Computed values

crystal	space group	case	theory	remark	theoretical VBM–CBM gap [eV]	expt.
CaH₁₂O₆I₂	P321	on the lattice of CaH12O6Br2	LAK	-	4.32	-
AlCr₂VO₆	R3	-2% biaxial strain in the (0001) plane	DFT-PBE	not the ground state	0.19	-
MgP2SnS6	-	sheet, -1.6% biaxial strain in its plane	DFT-PBEsol	-	1.73	-
gallium selenide (GaSe)	-	ultrathin sheet	PBE+D3(BJ)	-	1.80	-
Ge9Si	R3m	-1.2% biaxial strain in the (0001) plane	DFT-PBEsol	-	0.16	-
AlGaN₂	P3m1	-	SCAN	-	3.33	-
ZnCd₂F₆	Immm	-	HSE06@PBE	-	5.06	-
Li₄RbCsI₆	C2/m	-	DFT-PBE	-	3.63	-
GaInS₂	-	ultrathin sheet, -0.5% biaxial strain in its plane	optB86b-vdW	-	2.06	-
TiZrCa₂O₆	P4/mmm	-	DFT-PBEsol	-	1.62	-
CaBa₂B₂O₆	C2/m	-2% biaxial strain in the (001) plane	HSEsol	-	5.74	-
FeNaK₃Cl₆	R3̄m	-	hybrid DFT (HSE06)	-	3.75	-
gallium nitride (GaN)	Fm3̄m	on the lattice of AlN	HSE03	-	2.66	unstrained GaN (P63mc): band gap = 3.44 eV (direct)
SnPtS4	P3m1	+0.8% biaxial strain in the (0001) plane	PBE0	-	1.98	-
SnCSi6	P-42m	-	B3PW91	-	0.98	-
Bi₄Au₂YLa	P4mm	+2% uniaxial strain along [100]	SCAN	-	0.00	-
lithium zinc phosphide (LiZnP)	F4̄3m	-	PW91	-	1.27	band gap = 2.04 eV (direct)
rock salt mercury telluride	Fm3̄m	-	hybrid DFT (HSE06)	-	0.00	HgTe (F-43m): band gap = 0 eV (a semimetal, at an unstated temperature)
CdZn2O3	P63mc	+2.4% uniaxial strain along [0001], other dimensions held	HSE06@PBE	-	1.58	-
Al₅InP₂As₄	Pmm2	-	DFT-PBEsol	-	1.14	-
cubic LAO	-	-	GW (G0W0 from PBE)	-	4.83	LaAlO3 (perovskite): band gap = 5.6 eV (d-state bandgap)
brookite (titanium dioxide)	-	+1.6% biaxial strain in the (010) plane	DFT (r2SCAN)	-	2.72	unstrained TiO2 (brookite, Pbca): band gap = 3.0 eV
Zn₂SSe	P3m1	+2% biaxial strain in the (0001) plane	DFT (r2SCAN)	-	2.04	-
tantalum nitride (TaN)	P6₃/mmc	-1.5% biaxial strain in the (11-20) plane	SCAN	-	0.00	unstrained TaN (ε, hexagonal B35): band gap = 0 eV (a metal, no gap)